DFT results

Compound	Symmetry	System	expt.	Functional	Result
rock-salt LaN	Fm-3m	-	bulk modulus 135.5 GPa (powder, high-pressure XRD)	DFT-PBE	bulk modulus 123 GPa
Hf3Ti3C4	P3m1	-	-	DFT-r2SCAN	volume 13.8 Å³ per atom
monoclinic SnCuAg2	P2_1/m	(001) plane strained biaxially by -1.2%	-	PET-OMat-S (machine-learned potential)	energy relative to the unstrained cell 0.826 meV/atom; mean in-plane stress, positive in tension -0.580 GPa
Zr4SiC	Imma	-	-	PET-OMAD-S (machine-learned potential)	lowest optical phonon at the zone centre (negative if imaginary) 81.56 cm⁻¹
cubic Pd6FeMn	Fm-3m	(001) plane strained biaxially by +1.5%	-	DFT-PBEsol	magnetic moment 1.12 μB per atom
rhombohedral Ca2N	R-3m	P = 1.5 GPa	Ca2N (R-3m) at ambient pressure: plasma energy 2.78 eV (Drude-Lorentz fit to reflectivity)	DFT-PBEsol	density of states within about 0.2 eV of the Fermi level 0.289 states/eV per atom; mean Fermi velocity 4.788 10⁵ m/s; Drude plasma energy (mean over directions) 2.750 eV; Drude plasma energy (in the basal plane) 3.292 eV; Drude plasma energy (along c) 1.005 eV; resistivity times mean free path, ρλ (mean over directions) 31.15 10⁻¹⁶ Ω m²
tetragonal Ca2Cs3Cl7	I4/mmm	-	-	DFT-PBEsol	density 3.061 g/cm³; mean distance to the nearest neighbour 2.884 Å; lattice constant a 5.345 Å; lattice constant c 27.62 Å; mean distance from the Cs site to its first shell of neighbours 3.702 Å
trigonal Nb3ZrSi2C6	P3m1	-	-	SCAN	density of states within about 0.4 eV of the Fermi level 0.251 states/eV per atom